Ba2AlH7 in #15
functional: the RPA on a reaction (on r²SCAN's orbitals)
energy to give off H2 by the RPA: 0.89 eV per molecule

PrPd2Ga3 in P6/mmm
functional: GGA-PBEsol
volume: 17.7 Å³/atom

Ca3BiP in Pm-3m
functional: HSE06
calculated least direct gap: 0.62 eV

NiTeO3 in Pnma
functional: r²SCAN+U
calculated band gap: 2.89 eV

CaVTeO6 in #163
functional: r²SCAN+U
formation energy: -2.23 eV/atom

CrMoO4 in #65, (010) facet
functional: r²SCAN
work function: 5.15 eV

Cd2PtO4 in #55
functional: HSE06
calculated band gap: 2.05 eV

Cr3P in #82, u: 4.5, j: 0.35, double counting: fixed, bands: r2scan, kelvin: 600
functional: r²SCAN+DMFT at 600 K with U = 4.5 eV, J = 0.35 eV and a fixed double counting, paramagnetic
paramagnet's gap by DMFT: 0.0 eV
mass enhancement by DMFT: 1.25
electronic heat capacity coefficient γ by DMFT, per formula unit: 12.8 mJ/(mol K²)
paramagnet's largest lasting local moment along one axis by DMFT: 0.18 μB
largest instantaneous local moment along one axis by DMFT: 1.81 μB

ZnVAs2S6 in #5, start: r²SCAN
functional: spin-polarised G0W0 from r²SCAN (with r²SCAN+U's spin-orbit coupling added)
band gap by G0W0 from r2SCAN with spin-orbit coupling: 0.99 eV
splitting of the conduction edge between the spins by G0W0 from r2SCAN with spin-orbit coupling: 0.00 eV
margin from the conduction edge up to the lowest empty d level by G0W0 from r2SCAN with spin-orbit coupling: 1.58 eV

K2B2S7 in #15
functional: r²SCAN
magnetic moment: 0.00 μB/atom

Er5Ge3N in #193, (11-22) facet
functional: r²SCAN+rVV10
surface energy: 1.46 J/m2

Zr2Zn2Al in #127
functional: r²SCAN
magnetic moment: 0.00 μB/atom

LaIr2Ga3 in #63
functional: r²SCAN
shear modulus: 48 GPa
Young's modulus: 129 GPa

Mg2Fe2O5 in Cmcm
functional: r²SCAN
density: 4.57 g/cm³
cohesive energy: 5.18 eV/atom

Rb2Ge2S5 in #15
functional: r²SCAN+rVV10
formation energy: -0.92 eV/atom

La2Rh5B4 in Fmmm
functional: PBEsol+DMFT at 600 K with a fixed double counting, paramagnetic
paramagnet's gap by DMFT: 0.0 eV
mass enhancement by DMFT: 1.06
electronic heat capacity coefficient γ by DMFT, per formula unit: 11.3 mJ/(mol K²)
instantaneous local moment by DMFT: 1.259 μB
lasting local moment by DMFT: 0.07 μB

LaMn2P2 in #139, double counting: fixed, kelvin: 600
functional: r²SCAN+DMFT at 600 K with a fixed double counting
magnetic ions' share of the states at the poorer edge of the gap by DMFT, taken as 0 if there is no gap or a wide band sets it: 0.00 %

CuMnGaSe3 in #122
functional: r²SCAN+rVV10
shear modulus: 23 GPa
Young's modulus: 63 GPa

HfSe in P-6m2
functional: r²SCAN
density: 11.09 g/cm³
states at Fermi level: 0.06 per eV per atom

alpha-germanium(II) telluride in #160
functional: HSE06
bulk modulus in HSE06: 35 GPa
shear modulus in HSE06: 27 GPa
Young's modulus in HSE06: 64 GPa
experiment: bulk modulus 35 GPa (synchrotron powder XRD in a diamond anvil cell), shear modulus 23.4 GPa (ultrasonic pulse-echo time of flight), Young's modulus 50.9 GPa (resonant ultrasound spectroscopy at room temperature)

scheelite-type BaMoO4 in I41/a
functional: DD-RSH-CAM with spin-orbit coupling
calculated excess of the least direct gap over the band gap by DD-RSH-CAM: 0.00 eV

ZrTi2N in C2/m
functional: the RPA on formation and cohesion (on r²SCAN's orbitals)
remark: from hcp Zr and hcp Ti
formation energy by the RPA: -0.94 eV per atom

Ti5TaOs4 in #123
functional: r²SCAN
calculated band gap: 0.00 eV

rock salt barium monosulfide
functional: r²SCAN+rVV10
magnetic moment: 0.00 μB/atom

SrTeO4 in I41/a
functional: diffusion Monte Carlo on cohesion (with LDA's fixed nodes, against r²SCAN)
correction by diffusion Monte Carlo to the cohesive energy: -0.18 eV per atom

chalcopyrite-type CuPN2
functional: HSE06
volume: 9.6 Å³/atom

chalcopyrite CGSe
functional: AFQMC on cohesion (against r²SCAN+rVV10)
correction by AFQMC to the cohesive energy: -0.12 eV per atom

β-tellurium(I) iodide in #12, (10-1) facet
functional: r²SCAN+rVV10
surface energy: 0.16 J/m2

Mg3(BO3)(OH)2F in P21/m
functional: r²SCAN+rVV10
density: 2.86 g/cm³
energy above competing phases: -3 meV/atom
cohesive energy: 5.26 eV/atom

YNi4B in #191
functional: r²SCAN
density: 7.62 g/cm³
energy above competing phases: -22 meV/atom
cohesive energy: 5.28 eV/atom
states at Fermi level: 0.38 per eV per atom

BaSc2F8 in #5, (111) facet
functional: r²SCAN
surface energy: 0.56 J/m2

PdThSe2 in P3m1
functional: rev-vdW-DF2
density: 8.05 g/cm³
energy above competing phases: 114 meV/atom